Simulation summary

Compound & Space group & System & Method & Remark & Magnetic moment [μB/atom] & measured \\
\hline
tetragonal V$_{2}$Co$_{3}$ & No. 139 & - & PBEsol & - & 0.36 & - \\
L12 FePd$_{3}$ & - & biaxially strained by +4.5% in the (110) plane, cell otherwise fixed & LDA & - & 1.06 & unstrained FePd3 (Cu3Au type (L1_2), Pm-3m): saturation moment per atom 0.975 μB \\
rhombohedral Na$_{2}$MnSnBr$_{6}$ & No. 146 & - & HISS & - & 0.50 & - \\
rhombohedral Mo$_{3}$PdSe$_{8}$ & No. 148 & - & PBEsol+SOC & - & 0.32 & - \\
trigonal KFeO$_{6}$Cl & No. 149 & - & TM & - & 0.22 & - \\
D022 VPd$_{3}$ & No. 139 & (001) in-plane biaxial strain of -2% & AM05+SOC & - & 0.10 & - \\
hcp Ni & P63/mmc & +4.5% shear strain between [1-100] and [11-20] & HSE06 & doubtful: the cell isn't fully relaxed & 0.90 & unstrained Ni (Fm-3m): saturation moment per atom 0.605 μB \\
L12 Fe3Al & Pm-3m & - & HSE06 & - & 2.08 & Fe3Al (Fm-3m): saturation moment per atom 1.3 μB \\
orthorhombic Co$_{3}$Al$_{2}$Ge & No. 65 & - & vdW-DF2 & - & 0.24 & - \\
orthorhombic Zr$_{2}$NbCo$_{6}$Sn$_{3}$ & No. 71 & - & HSE06 & - & 0.58 & - \\
tetragonal Co$_{4}$Ni$_{5}$PtCu$_{2}$ & No. 139 & - & r2SCAN & - & 0.93 & - \\
hexagonal TiWS$_{2}$Te$_{2}$ & No. 187 & ε_[11$\bar{2}$0] = -2%, uniaxial & r2SCAN & doubtful: the cells may be in different spin or electronic states, so their differences needn't come from the stated change & 0.02 & - \\
L21 NbCo$_{2}$Al & - & (001) in-plane biaxial strain of +1.6% & WC & - & 0.47 & unstrained NbCo2Al (Fm-3m): saturation moment per atom 0.3375 μB \\
orthorhombic MnS & No. 36 & at the lattice parameters of MnSe & PBEsol+U & - & 0.00 & - \\
Ce3GaO & Pm-3m & - & PBEsol & - & 0.26 & - \\
MgMn3STe3 & Amm2 & - & PBEsol0 & not the ground state & 1.88 & - \\